Simulation summary

Compound, Space group, Case, Theory, Volume per atom [A^3/atom], measured
Y2Sn3, Cmcm, -, HISS, 28.1, -
C24H18N6, P-1, -, r2SCAN+rVV10, 9.6, "volume 10.20 Å³/atom (298 K, diffraction)"
LaNi3PtAl6, Amm2, -, DFT (PBEsol), 15.3, -
CdHg3Zn3Te7, R3m, +2.4% equibiaxial strain in (0001), Stillinger-Weber (force field), 32.1, -
Mg4Sc5Ni, P4/mmm, -, DFT (PBEsol), 21.3, -
FeAg2CuO4, P2/m, -, DFT (r2SCAN), 11.8, -
Ti2Re2S7Se, P3m1, at p = 2 GPa, r2SCAN+D3(BJ), 18.0, -
Ti2ZnGa3, Cmmm, -0.5% uniaxial deformation along [100], hybrid DFT (HSE06), 15.3, -
Hf2Ir2Zn, P4/mbm, -, PET-OMat-S (machine-learned potential), 18.3, -
Ti8FeCo3In4, P1, at p = 12 GPa, DFT (r2SCAN), 15.3, -
IrCuAl2, Cmme, -0.8% uniaxial deformation along [010], r2SCAN+D3(BJ), 13.0, -
InGaPSb, P222_1, +2% equibiaxial strain in (001), DFT (PBEsol), 27.3, -